Computed values

SevenNet-0 (machine-learned potential) gives Co1 Zn1 Zr6 (Pm-3, #200) (remark: without LO-TO splitting) a highest phonon wavenumber at q = 0 (without LO–TO splitting) of 184 1/cm.

DFT (PBE) predicts that Al2 Sn1 (Pnnm, #58) has an average volume per atom of 23.9 Å3/atom.

DFT (PBE) predicts that Co1 Mn4 Ni5 (P4/mmm, #123) has a crystal density of 7.802 g/cm³, a mean nearest-neighbour distance of 2.506 angstrom, a unit-cell parameter a of 2.830 angstrom, a cell length c of 15.21 angstrom and a ⟨d⟩ from the Co site to its 12 NNs of 2.582 angstrom.

PET-OMat-S (machine-learned potential) predicts that Al1 C1 Ta1 Zr1 (P-3m1, #164) has an average volume per atom of 15.9 Å3/atom.

GFN1-xTB (tight binding) gives Ge1 Si2 (Cm, #8) an average volume per atom of 22.8 Å3/atom.

PET-OMAD-S+D3(BJ) (machine-learned potential) predicts that Al4 As3 Sb1 (P-43m, #215) ((001)-plane biaxial strain: +1.5%) has an average volume per atom of 24.0 Å3/atom.

DFT-LDA predicts that MnFe3 (P4/mmm) has a magnetic moment of 1.79 μB/atom.

DFT (PBE) gives double perovskite Ba2YNbO6 (lattice fixed to that of Ba2ScNbO6) a calculated minimum vertical band gap of 3.125 eV. As measured, unstrained Ba2YNbO6 (Fm-3m) has a band gap of 3.8 eV (powder, diffuse reflectance).

DFT (r2SCAN) gives Ge1 O2 Zn1 (P3m1, #156) an average volume per atom of 15.2 Å3/atom.

SCAN gives Ge4 Si4 Ti3 Zr1 (C2, #5) a calculated band-gap energy of 0.00 eV.

DFT (r2SCAN) predicts that 15R-ZnS (R3m, #160) has a calculated band-gap energy of 2.60 eV. As measured, ZnS (phase not stated) has a band gap of 3.8 eV (n-type).

rev-vdW-DF2 gives V2CoNiSi8 (R3m) (+1% biaxial strain in the (0001) plane) a mean density of states in a window of roughly ±0.4 eV centred on E_F of 0.465 states/eV per atom, an energy difference ΔE with respect to the unstrained lattice of 2.735 meV per atom and a half-trace of the in-plane stress tensor (compression negative) of 2.888 GPa.

HSE06@PBE predicts that a sheet of Sb2AsPSe8 has a CBM depth below vacuum of 4.51 eV.

hybrid DFT (HSE06) gives Ba1 Mn2 Sb2 (I4/mmm, #139) a magnetic moment of 0.00 μB/atom.

MACE-MPA-0 (machine-learned potential) gives Mn3 Ni1 (Pm-3m, #221) (remark: without LO-TO splitting) a highest phonon wavenumber at q = 0 (without LO–TO splitting) of 255 1/cm.

DFT (r2SCAN) predicts that Li2 Mg1 (Cmcm, #63) has a calculated band-gap energy of 0.00 eV.